LaAgAs2 (Pbcm): theory against experiment

### Band gap
| source | value | notes |
|---|---|---|
| DFT (r2SCAN) | 0.00 eV | calculated |
| hybrid DFT (HSE06) | 0.00 eV | calculated |
| expt. | 0 eV | a metal, no gap |